Task: estimate the GW (G0W0@HSE06) result for α-HC(NH₂)₂SnI₃ [No. 38].
Answer: theoretical energy gap 1.64 eV

Q: What does r2SCAN fit to orders give for alpha-Fe₂O₃ (transition: Néel)?
A: The Weiss temperature θ from a fit to spin-configuration energies is -1798 K, the magnon bandwidth from energy mapping is 163 meV and the magnon velocity from energy mapping is 51.7 km s⁻¹.
In the lab, it shows a Curie-Weiss temperature of -2000 K (hematite).

Task: estimate the DFT (PBE) result for orthorhombic perovskite NbSrO₃.
Answer: volumetric mass density 5.70 g/cm^3, E_hull (compound itself excluded from the hull) 6 meV per atom, atomisation energy per atom 6.42 eV per atom and density of states at the Fermi level 0.27 per eV per atom

Task: estimate the DFT (PBE) result for BeLiN [No. 198].
Answer: volume per atom 7.8 Å³/atom
Measurements on BeLiN (P21/c) find a volume of 8.58 Å³/atom (diffraction).

Q: What does DFT (r2SCAN) give for Bi₂PdCs₂ [No. 63]?
A: The formation energy is -0.49 eV per atom.

Q: What does r2SCAN+rVV10 give for BiPb₃KO₅ [No. 129]?
A: The volume per atom is 19.5 Å³/atom.

Q: What does DFT (r2SCAN) give for NiCo₂B [No. 82]?
A: The magnetic moment per atom is 0.83 μB/atom.

Task: estimate the DFT (PBE) result for Ca2IrAu [Fm-3m].
Answer: volumetric mass density 8.94 g/cm^3, E_hull (compound itself excluded from the hull) 175 meV per atom, atomisation energy per atom 4.01 eV per atom and density of states at the Fermi level 0.15 per eV per atom

Task: estimate the DFT (r2SCAN) result for Li7Rh [P4/mmm].
Answer: formation energy -0.01 eV per atom

Task: estimate the G0W0 with the Wannier-Mott model (from r2SCAN) result for InZn₂NaSe₄ [No. 166] (remark: with the Wannier-Mott model standing in for that equation, estimated for the indirect exciton, with the direct one at 2.38 eV).
Answer: theoretical G0W0+BSE optical gap 2.23 eV

Task: estimate the r2SCAN+U result for Co₂Cs₅O₇ [No. 69].
Answer: magnetic moment per atom 0.07 μB/atom

Task: estimate the DFT (r2SCAN) result for Cd₂Pd₂Eu [No. 139].
Answer: volumetric mass density 8.88 g/cm^3, E_hull (compound itself excluded from the hull) 52 meV per atom, atomisation energy per atom 3.03 eV per atom and density of states at the Fermi level 0.51 per eV per atom

Q: What does DFT (PBE) give for BaSO4 [I41/a]?
A: The formation energy is -2.19 eV per atom.
Measurements on BaSO4 (phase not stated) find a formation enthalpy of -1466.5 kJ/mol, or -2.5332 eV/atom (powder, 298 K, precipitated, second crystalline form).

Q: What does DFT (r2SCAN) give for AgNaI₂ [No. 141]?
A: The volume per atom is 31.1 Å³/atom.

Q: What does DFT (PBE) give for Ir₃Os₂La₂B₄ [No. 69]?
A: The magnetic moment per atom is 0.00 μB/atom.

Q: What does r2SCAN+D4 give for Al₅Bi₂Se₈Br₅ [No. 156]?
A: The formation energy is -0.93 eV per atom.